Calculated properties

At the DFT-r2SCAN level, Mg3Zn3SSe5 (Cm) (SL with (m, n) = (2, 2)) shows a volume of 23.9 Å³ per atom.
According to PET-MAD-S 1.6+D3(BJ) (machine-learned potential), WSTe (P6_3mc) has a volume of 21.2 Å³ per atom.
According to r²SCAN+rVV10, HfZrTi2Nb2N6 (P3m1) (SL with (m, n) = (1, 1)) has a density of states within about 0.4 eV of the Fermi level of 0.394 states/eV per atom.
At the GLLB-SC level, a sheet of PbSb2Te4 (two layers, parallel, Te over a deeper Te) shows a computed smallest direct gap of 0.721 eV.
At the DFT-PBEsol level, TiGeO4 (I-4m2) (SL with (m, n) = (1, 1)) shows a highest zone-centre vibration of the computed cell of 743.4 cm⁻¹.
According to PBE+D3, In2GaAlAs2P2 (Pmm2) (SL with (m, n) = (3, 3)) has a hole mass (harmonic mean over directions) of 0.154 m_e.
At the mBJ level, Sb2SSeI2 (Pmn21) shows a computed band gap of 1.85 eV.
At the LDA (VWN) level, an ultrathin sheet of Ce2TeI2 shows a net magnetic moment of 0.45 μB per atom.
At the SevenNet-0+D3(BJ) (machine-learned potential) level, a sheet of WSSe (two layers, parallel, S over Se) shows a binding energy of the two layers of 0.442 J/m².
In the lab, BeCl2 (Ibam) shows a volume of 22.58 Å³/atom (diffraction). At the r²SCAN+rVV10 level, α-BeCl2 (Ibam) shows a volume of 21.6 Å³ per atom.
According to HSE06@PBE, an ultrathin sheet of PtTe2 has a computed band gap of 0.97 eV.
At the revTPSS level, Ti2PBr (P-6m2) shows a computed band gap of 0.00 eV.